WPt6Sn (space group P4/mmm) was studied in MACE-MPA-0 (machine-learned potential), where its B0 equals 213 GPa.
Cs2TaBr6 (space group Fm-3m) was studied in SevenNet-l3i5 (machine-learned potential), where its B0 equals 9 GPa.
Within PET-OMat-S (machine-learned potential), stannite-type SnHgCu₂S₄ (under biaxial strain of -3% in the (001) plane, other dimensions fixed) is found to have a strain energy per atom of 17.92 meV per atom and a mean in-plane stress (negative in compression) of -4.737 GPa.
Within GGA-PBEsol, Cu2ZnSnS4 (space group Pmn21) (at 4 GPa) is found to have a median energy of optical excitations of 4.134 eV.
Within PET-OMat-S (machine-learned potential), Nb₂ScO₆ (space group P2₁, monoclinic) (uniaxial strain ε = +2% along [100]) is found to have a volume of 12 Å³/atom.
CrIr2 (space group I4/mmm) (on the lattice of CrPt2) was studied in MS1, where its density of states within about 0.4 eV of the Fermi energy equals 0.880 states/eV per atom and its largest atomic spin magnetic moment equals 2.137 μB.
Ga4NP2Sb (space group P3m1) was studied in PET-OMat-S (machine-learned potential), where its lowest zone-centre optic mode frequency (negative when imaginary) equals 41.92 cm⁻¹.
As measured, Nb2O5 (amorphous) at ambient pressure has a band gap of 3.4 eV. Nb₂O₅ (space group P1̄, triclinic) (under an applied pressure of 4 GPa) was studied in GW (G₀W₀@HSE06), where its calculated energy band gap equals 4.5 eV.
CdAg₂GeTe₄ (space group I4̄2m, tetragonal) (uniaxial strain ε = -1.5% along [100]) was studied in GGA-PBEsol, where its volume equals 31 Å³/atom.
Within MACE-MPA-0 (machine-learned potential), AgCa₂Ge₂ (space group C2/m, monoclinic) is found to have a volume of 23 Å³/atom.
Within DD-RSH-CAM, HgSb2SeSCl2 (space group Cm) (+2% biaxial strain in the (100) plane) is found to have a calculated direct band gap of 2.245 eV.
Within GGA-PBEsol, CuGa2AsS2 (space group I-4m2) is found to have a stiffness matrix element C44 of 49.43 GPa, a Poisson's ratio (Hill) of 0.293, a longitudinal acoustic velocity (polycrystalline average) of 5.198 km s⁻¹, a polycrystalline transverse sound velocity of 2.813 km s⁻¹ and a θD from elastic constants of 345.8 K.
Zn₂PbTl₂S₄ (space group C2/m, monoclinic) (in the unit cell of Cs₂PbZn₂S₄) was studied in HSE, where its average nearest-neighbor distance ⟨dNN⟩ equals 2.595 Å and its mean distance between the thallium site and the 14 closest atoms equals 3.750 Å.
Experiment gives unstrained Ni3Sn (P63/mmc) a band gap of 0 eV (metallic, no gap). L12 Ni3Sn (space group Pm-3m) (+2.4% uniaxial strain along [001], other dimensions held) was studied in r²SCAN, where its calculated energy band gap equals 0.0 eV.
Within HSE, PtTiSr₂O₆ (space group I4/m, tetragonal) is found to have a lattice parameter a of 5.520 Å, a lattice parameter c of 7.883 Å, a mass per unit volume of 7.108 g/cm^3 and an average nearest-neighbor distance ⟨dNN⟩ of 2.080 Å.
Cu₃Nb (space group Fm3̄m, cubic) was studied in r²SCAN, where its stiffness matrix element C44 equals 101.0 GPa and its Poisson's ratio (Hill) equals 0.361.
Experiment gives TiMgO3 (geikielite, R-3) a band gap of 3.7 eV. TiMgO₃ (space group P4mm, tetragonal) was studied in rSCAN, where its calculated energy band gap equals 3.5 eV.
Within vdW-DF-C09, CuAg₃Se₂ (space group R32, rhombohedral) (under biaxial strain of -1% in the (112̄0) plane) is found to have a calculated energy band gap of 0.0 eV.
CuAg₄Co₃ (space group P2/m, monoclinic) was studied in PET-OMat-S (machine-learned potential), where its volume equals 15 Å³/atom.
Within PET-OMat-S+D3(BJ) (machine-learned potential), SbAsTe₃ (space group P1, triclinic) is found to have an arithmetic mean of the Voigt and Reuss shear moduli of 13.44 GPa, a Hill-averaged Young's modulus of 34.56 GPa, a maximum zone-centre vibrational frequency of the computational cell of 183.1 cm⁻¹, a total energy with respect to the P21/m-ordered phase of 4.605 meV per atom, a Poisson's ratio (Hill) of 0.285 and a longitudinal acoustic velocity (polycrystalline average) of 2.673 km s⁻¹.
Al₃PAs₂ (space group P3̄m1, trigonal) was studied in LAK, where its density of states within about 0.2 eV of the Fermi energy equals 0.305 states/eV per atom.
Al₅CuIrTi (space group P3m1, trigonal) (under biaxial strain of +3% in the (0001) plane) was studied in r²SCAN, where its volume equals 16 Å³/atom.
In2AlAs3 (space group I4/mmm) was studied in r²SCAN+rVV10, where its density of states within about 0.2 eV of the Fermi energy equals 0.460 states/eV per atom.
Within HSE, TiHfSr₂O₆ (space group I4/m, tetragonal) (applied [001]–[110] shear of +1.5%) (remark: doubtful) is found to have a directionally averaged hole effective mass (harmonic mean) of 1.644 mₑ.
Within SOGGA, CdMg3S4 (space group I-42m) is found to have a volume of 23 Å³/atom.
Within SevenNet-l3i5 (machine-learned potential), ordered CdS₀.₇₅Se₀.₂₅ (space group P3m1, trigonal) is found to have a volume of 27 Å³/atom.
Within GGA-PBEsol, Zn₆BeSe₇ (space group R3m, rhombohedral) (remark: without LO-TO splitting) is found to have a highest-frequency Γ mode without LO–TO splitting of 524 cm⁻¹.
Within r²SCAN, Ga₃CuBa (space group I4mm, tetragonal) (under biaxial strain of +2.4% in the (001) plane, other dimensions fixed) is found to have an average nearest-neighbor distance ⟨dNN⟩ of 2.761 Å, a shortest Cu–neighbor distance in the first coordination shell of 2.570 Å and a longest Cu bond length in the first coordination shell of 2.671 Å.
Measurements on C (Fd-3m) find a volume of 5.67 Å³/atom (303 K, diffraction). M-carbon (C) was studied in GGA-PBEsol, where its volume equals 6 Å³/atom.
Zn₉Te₂SeC₉ (space group P6̄2m, hexagonal) was studied in r²SCAN, where its density of states within about 0.4 eV of the Fermi energy equals 0.298 states/eV per atom.
Sc₃YO₆ (space group R3̄, rhombohedral) was studied in GGA-PBEsol (remark: doubtful: two programs disagree under PBEsol), where its extinction coefficient κ (λ = 193 nm) equals 1.054.
Mg₂SrTe₃ (space group P3̄m1, trigonal) was studied in HSE, where its calculated energy band gap equals 1.8 eV.